CaPt2Y (P4/mmm, No. 123), -0.75% uniaxial strain along [001]
functional: MS0
theoretical E_gap: 0.0 eV

CuGaTe4Zn2 (I-42m, No. 121), -1.6% biaxial strain in the (100) plane
functional: optB88-vdW
cell volume per atom: 28 Å^3/atom

CaGa2As2O7 (R32)
functional: HSE06 hybrid DFT
cell parameter a: 5.186 Å
c lattice constant: 23.73 Å
density: 3.978 g/cm3
average nearest-neighbor distance ⟨d_NN⟩: 1.835 Å

Cd2Ir3MgRu3Ti3 (Imm2, No. 44)
functional: LAK
DOS near E_F (about ±0.4 eV): 0.687 states/eV per atom

As2CaLaPt2 (P-3m1, No. 164)
functional: GGA-PBEsol
lowest optical phonon frequency at Γ (imaginary shown as negative): 20.33 1/cm

WZ AlAs
functional: r²SCAN+rVV10
cell volume per atom: 23 Å^3/atom
lab value: AlAs (F-43m): volume = 22.67 Å³/atom (diffraction)

InMgNi2 (P4/mmm, No. 123)
functional: PET-OMat-S (machine-learned potential)
cell volume per atom: 15 Å^3/atom

Pb4S2SeTe (Cm, No. 8)
functional: AM05
remark: doubtful: it includes the strain energy of another functional's geometry
formation enthalpy: -0.4 eV per atom

SrCu4Ag (F-43m), on the lattice of SrPd4Ag
functional: optB88-vdW
DOS near E_F (about ±0.2 eV): 0.509 states/eV per atom

SrMoF6 (P312), +1.6% biaxial strain in the (11-20) plane, other dimensions held
functional: N12-SX
theoretical E_gap: 2.3 eV

GeHfTe (P4/nmm, No. 129)
functional: GGA-PBEsol
DOS near E_F (about ±0.2 eV): 0.207 states/eV per atom

LuN4Zr3 (Cmmm, No. 65)
functional: revTPSS
formation enthalpy: -1.9 eV per atom

AlMn (Pm-3m, No. 221), +1% biaxial strain in the (111) plane
functional: SevenNet-l3i5 (machine-learned potential)
lowest optical phonon frequency at Γ (imaginary shown as negative): 292.9 1/cm

Sc3InAl2N6 (P-3m1)
functional: r2SCAN meta-GGA
effective mass of electrons: 0.50 m_0

AuLa2LiO2S2 (P-4m2, No. 115)
functional: HSE06 hybrid DFT
theoretical minimum direct band gap: 2.435 eV

beta-O2Pb (P42/mnm, No. 136), +1.2% biaxial strain in the (100) plane
functional: GGA-PBEsol
elastic strain energy: 1.664 meV atom⁻¹
direction-averaged in-plane stress σ_ip (positive for tension): 1.644 GPa

Ge2NiRuSr (I-4m2, No. 119)
functional: HISS
remark: without LO-TO splitting
highest phonon wavenumber at q = 0 (without LO–TO splitting): 294 1/cm

AlVW (P3m1, No. 156)
functional: GGA-PBEsol
single-crystal elastic constant C13: 107.6 GPa
single-crystal elastic constant C33: 397.1 GPa
single-crystal elastic constant C44: 77.66 GPa
intraband plasma frequency ω_p (isotropic average): 3.733 eV
basal-plane Drude plasma energy ħω_p: 3.977 eV
unscreened plasma frequency along c: 3.189 eV

NbReS3Se (P3m1, No. 156)
functional: DFT-LDA
remark: doubtful: it includes the strain energy of another functional's geometry
formation enthalpy: -0.8 eV per atom

AsAu3H3La3Sb2 (R3, No. 146)
functional: GGA-PBEsol
Voigt–Reuss–Hill shear modulus: 44.98 GPa
VRH-averaged elastic modulus E: 114.2 GPa
highest zone-center phonon frequency of the computed cell: 1281 1/cm
excess enthalpy over a mechanical mixture of P3m1 LaAuAsH and P3m1 LaAuSbH: 2.608 meV atom⁻¹
ν_VRH: 0.269
longitudinal wave speed c_L in a polycrystal: 3.883 km/s

Ag4CaIn2Sr5 (C2/m, No. 12)
functional: PET-OMat-S (machine-learned potential)
cell volume per atom: 31 Å^3/atom

CdHg2S3TeZn (Amm2, No. 38)
functional: DFT-LDA
cell volume per atom: 25 Å^3/atom

Ge5S2Se3 (I4/mmm, No. 139)
functional: CAM-B3LYP+SOC
remark: doubtful: this method may have relaxed the cell to another structure than the given one
theoretical E_gap: 3.0 eV

BaCa (P-3m1, No. 164)
functional: r2SCAN meta-GGA
remark: doubtful
average v_F: 2.636 10⁵ m/s